PBE+U predicts that RbVGe₃O₈ (Cm) has an atomic volume of 11.6 Å³/atom.
GGA-PBEsol gives BaSrRu₂O₆ (Amm2) ((010)-plane biaxial strain: +0.5%) an atomic volume of 12.5 Å³/atom.
PBE+U predicts that SrMnB3O7 (Cmme) has an atomic volume of 9.5 Å³/atom.
GGA-PBEsol gives TiMoN₂ (P6̄m2) ((101̄0)-plane biaxial strain: -2%) an atomic volume of 9.4 Å³/atom.
GGA-PBE gives Ag₃CuNi₂Sn₂ (P4̄m2) (-0.8% axial strain in the [100] direction) an atomic volume of 16.3 Å³/atom.
SCAN predicts that RuNi₂Sn (Fm3̄m) has an atomic volume of 13.2 Å³/atom.
GGA-PBEsol gives CdTiO3 (Imma) an atomic volume of 11.0 Å³/atom. In the lab, CdTiO3 (Pna21) shows a volume of 11.03 Å³/atom (diffraction).
GGA-PBE gives TmMn₃Pt₈Si₄ (R3m) an atomic volume of 15.5 Å³/atom.
GGA-PBEsol predicts that TiTaO₄ (Cmmm) (at 5 GPa) has an atomic volume of 10.9 Å³/atom.
GGA-PBE gives A15 vanadium-gallium (at 16 GPa) an atomic volume of 12.6 Å³/atom.
GGA-PBEsol predicts that Na₃V₆N₁₁ (P4bm) ((100)-plane biaxial strain: +3.6%) has an atomic volume of 14.4 Å³/atom.
MACE-MPA-0 (machine-learned potential) gives AuIn₂ (Fm3̄m) an atomic volume of 25.0 Å³/atom. Experiment gives it a volume of 22.91 Å³/atom (diffraction).
PET-OMAD-S (machine-learned potential) predicts that ScInGa2O6 (R3) (-0.5% biaxial strain in the (0001) plane) has an atomic volume of 10.8 Å³/atom.
PET-MAD-S 1.6 (machine-learned potential) predicts that Ga₂AlP₃ (P3m1) has an atomic volume of 20.3 Å³/atom.
MACE-MPA-0 (machine-learned potential) predicts that Fe2RuNi2 (R-3m) has an atomic volume of 12.2 Å³/atom.
GGA-PBEsol predicts that Ti₅Al₂C₃ MAX phase ((0001)-plane biaxial strain: +1.5%) has an atomic volume of 13.2 Å³/atom.
PET-OMat-S (machine-learned potential) gives Cu2MnGaSe4 (I-4) (-0.8% biaxial strain in the (001) plane) an atomic volume of 22.3 Å³/atom.
PW91 predicts that α-bismuth (at 1.5 GPa) has an atomic volume of 35.4 Å³/atom. Measurements on Bi (R-3m) at ambient pressure find a volume of 35.07 Å³/atom (78 K, diffraction).
MACE-MPA-0 (machine-learned potential) predicts that Mg₃ZnS₂Se₂ (I4/mmm) (+1.5% axial strain in the [100] direction) has an atomic volume of 19.2 Å³/atom.
GGA-PBE predicts that rock-salt SnSe (Fm-3m) has an atomic volume of 28.1 Å³/atom. In experiments on it, the volume is 27.27 Å³/atom (diffraction).
GGA-PBE predicts that GaInO₃ (P6₃/mmc) has an atomic volume of 12.0 Å³/atom. As measured, GaInO3 (P63/mmc) has a volume of 11.42 Å³/atom (diffraction).
GGA-PBE gives IrSbS (Pmn2₁) an atomic volume of 19.9 Å³/atom. In experiments on IrSbS (Pca21), the volume is 18.23 Å³/atom (diffraction).
GGA-PBEsol gives rorisite (CaFCl) (P4/nmm) an atomic volume of 16.7 Å³/atom. Experimentally, CaFCl (P4/nmm) has a volume of 17.23 Å³/atom (diffraction).
DFT-LDA predicts that PbTe3S (Cm) has an atomic volume of 30.2 Å³/atom.
GGA-PBE predicts that ZrNbN₂ (P6̄m2) has an atomic volume of 13.4 Å³/atom.
PBE+D3(BJ) predicts that PtBi2 (I4/mmm) (-1% biaxial strain in the (001) plane) has an atomic volume of 24.0 Å³/atom. In the lab, unstrained PtBi2 (Pa-3) shows a volume of 25.08 Å³/atom (diffraction).
DFT-LDA predicts that PbAl₂SnO₆ (I4̄2m) has an atomic volume of 10.3 Å³/atom.
GGA-PBEsol predicts that Ga₂AlPAs₂ (C2) ((001)-plane biaxial strain: +0.75%) has an atomic volume of 22.0 Å³/atom.
GGA-PBEsol predicts that La₂ScAlO₆ (I4/m) (-2% axial strain in the [100] direction) has an atomic volume of 11.7 Å³/atom.
GGA-PBEsol gives Y₂CuO₄ (I4/mmm) (at 2 GPa) an atomic volume of 11.9 Å³/atom.
SevenNet-0+D3(BJ) (machine-learned potential) predicts that Rb2MnF4 (I4/mmm) has an atomic volume of 18.2 Å³/atom.
MS2 gives body-centered cubic molybdenum an atomic volume of 15.6 Å³/atom. Experiment gives Mo (Im-3m) a volume of 15.59 Å³/atom (diffraction).